| Formula | Space group | Case | Theory | Remark | Result | measured |
|---|---|---|---|---|---|---|
| TaAlCo4 | F-43m | - | DFT-PBEsol | - | mass density 10.47 g cm⁻³; mean NN distance 2.436 angstrom; a 6.552 angstrom; avg. NN distance at the Al site (16 neighbors) 2.745 angstrom | - |
| wolframite InTaO4 | P2/c | - | DFT-r2SCAN | - | mass density 8.190 g cm⁻³; mean NN distance 1.967 angstrom; a 4.848 angstrom; unit-cell parameter b 5.811 angstrom; c lattice constant 5.179 angstrom; cell angle beta (conventional cell) 91.30 ° | a = 4.826, b = 5.775, c = 5.155 Å (wolframite, powder XRD, on the paper's own axes) |
| HT-clinoenstatite MgSiO₃ | - | - | DFT-PBEsol | - | mass density 3.080 g cm⁻³; mean NN distance 1.703 angstrom; a 10.09 angstrom; unit-cell parameter b 8.730 angstrom; c lattice constant 5.321 angstrom; cell angle beta (conventional cell) 112.5 ° | MgSiO3 (enstatite, Pbca): density = 3190 kg/m³, or 3.19 g/cm³ |
| Cd3S2Se | I4/mmm | - | DFT-PBEsol | - | mass density 6.489 g cm⁻³; mean NN distance 2.680 angstrom; a 3.872 angstrom; c lattice constant 16.40 angstrom; avg. NN distance at the Cd site (6 neighbors) 2.737 angstrom | - |
| fcc CoH | - | - | DFT-PBEsol | - | mass density 8.197 g cm⁻³; mean NN distance 1.824 angstrom; a 3.649 angstrom; avg. NN distance at the Co site (6 neighbors) 1.824 angstrom | a = 3.712 Å (powder, 95 K, neutron diffraction) |
| Hf₃Ta₂Ga₃ | P6₃/mcm, No. 193 | - | DFT (LDA) | - | mass density 13.16 g cm⁻³; mean NN distance 2.687 angstrom; a 7.762 angstrom; c lattice constant 5.354 angstrom; avg. NN distance at the Ta site (8 neighbors) 2.718 angstrom | - |
| CoCuAl₄O₈ | F4̄3m, No. 216 | - | DFT-PBEsol | - | mass density 4.499 g cm⁻³; mean NN distance 1.916 angstrom; a 8.088 angstrom; avg. NN distance at the Al site (6 neighbors) 1.917 angstrom | - |
| Ga₃Al₂P₃Sb₂ | R3m, No. 160 | - | DFT-PBEsol | - | mass density 4.230 g cm⁻³; mean NN distance 2.417 angstrom; a 4.044 angstrom; c lattice constant 49.86 angstrom; avg. NN distance at the P site (4 neighbors) 2.419 angstrom | - |
| CdTiSb₂ | P3m1, No. 156 | - | DFT-PBE | - | mass density 5.864 g cm⁻³; mean NN distance 2.801 angstrom; a 4.596 angstrom; c lattice constant 6.251 angstrom; avg. NN distance at the Ti site (4 neighbors) 2.821 angstrom | - |
| La2MnCoO6 | R-3 | - | DFT-PBE | - | mass density 6.856 g cm⁻³; mean NN distance 2.039 angstrom; a 5.555 angstrom; c lattice constant 13.26 angstrom; avg. NN distance at the Co site (6 neighbors) 2.027 angstrom | - |
| 4H-Si | - | - | DFT-PBE | - | mass density 2.275 g cm⁻³; mean NN distance 2.367 angstrom; a 3.864 angstrom; c lattice constant 12.68 angstrom; avg. NN distance at the Si site (4 neighbors) 2.370 angstrom | a = 3.84, c = 12.59 Å (4H, single crystal, X-ray diffraction); Si (diamond type, Fd-3m): density = 2.33 g/cm³ |
| SrSnHfZrO6 | R3m | - | DFT-PBE | - | mass density 6.479 g cm⁻³; mean NN distance 2.129 angstrom; a 5.891 angstrom; c lattice constant 14.63 angstrom; avg. NN distance at the Sn site (3 neighbors) 2.297 angstrom | - |
| MgCdSe2 | P3m1 | P3m1 order with 25% unlike pairs | DFT-PBE | - | mass density 4.314 g cm⁻³; mean NN distance 2.626 angstrom; a 4.319 angstrom; c lattice constant 28.08 angstrom | - |
| PbSi5C2Ge4 | Pm | - | DFT-PBEsol | - | mass density 5.078 g cm⁻³; mean NN distance 2.163 angstrom; a 7.422 angstrom; unit-cell parameter b 3.062 angstrom; c lattice constant 9.560 angstrom; cell angle beta (conventional cell) 94.63 ° | - |
| Ti₃Mo₃Al₄ | Amm2, No. 38 | - | DFT-PBEsol | - | mass density 5.780 g cm⁻³; mean NN distance 2.536 angstrom; a 3.344 angstrom; unit-cell parameter b 9.621 angstrom; c lattice constant 9.631 angstrom; avg. NN distance at the Al site (9 neighbors) 2.616 angstrom | - |
| low-temperature monoclinic BaBiO₃ | P2₁/c, No. 14 | - | DFT-r2SCAN | - | mass density 7.880 g cm⁻³; mean NN distance 2.263 angstrom; a 6.203 angstrom; unit-cell parameter b 6.162 angstrom; c lattice constant 10.65 angstrom; cell angle beta (conventional cell) 125.3 ° | BaBiO3 (orthorhombic): density = 7.88 g/cm³ |
| Bi₃GaBr₃ | Pm3̄m, No. 221 | - | DFT-PBE | - | mass density 6.693 g cm⁻³; mean NN distance 3.074 angstrom; a 6.147 angstrom; avg. NN distance at the Bi site (6 neighbors) 3.074 angstrom | - |
| C14 Be₂V | P6₃/mmc, No. 194 | - | DFT-PBEsol | - | mass density 4.024 g cm⁻³; mean NN distance 2.254 angstrom; a 4.337 angstrom; c lattice constant 6.989 angstrom; avg. NN distance at the V site (16 neighbors) 2.557 angstrom | density = 3.8 g/cm³, a = 4.39, c = 7.13 Å (MgZn2 type (C14)) |
| HfZrTi₂S₈ | Pmm2, No. 25 | - | DFT-PBEsol | - | mass density 4.750 g cm⁻³; mean NN distance 2.509 angstrom; a 4.579 angstrom; unit-cell parameter b 6.136 angstrom; c lattice constant 7.738 angstrom; avg. NN distance at the S site (10 neighbors) 2.866 angstrom | - |
| MoIn4 | Immm | - | DFT-PBEsol | doubtful | mass density 7.921 g cm⁻³ | - |
| TaHf₂NbSi₄ | Pmmm, No. 47 | - | DFT-PBEsol | - | mass density 9.546 g cm⁻³; mean NN distance 2.642 angstrom; a 3.678 angstrom; unit-cell parameter b 4.630 angstrom; c lattice constant 7.592 angstrom; avg. NN distance at the Hf site (12 neighbors) 2.864 angstrom | - |
| WS₃ | Cmcm, No. 63 | - | DFT-PBEsol | - | mass density 4.527 g cm⁻³; mean NN distance 2.203 angstrom; a 6.589 angstrom; unit-cell parameter b 6.966 angstrom; c lattice constant 8.951 angstrom; average S-site bond length (first coordination sphere) 2.237 angstrom | - |
| HfAl2 | Fd-3m | - | DFT-PBE | - | mass density 7.412 g cm⁻³; mean NN distance 2.793 angstrom; a 7.469 angstrom; avg. NN distance at the Hf site (16 neighbors) 3.131 angstrom | HfAl2 (P63/mmc): density = 7.532 g/cm³ (X-ray) |
| Zn₂PbAs | Pm, No. 6 | - | DFT-PBE | - | mass density 7.780 g cm⁻³; mean NN distance 2.785 angstrom; a 3.765 angstrom; unit-cell parameter b 3.850 angstrom; c lattice constant 6.080 angstrom; cell angle beta (conventional cell) 91.02 ° | - |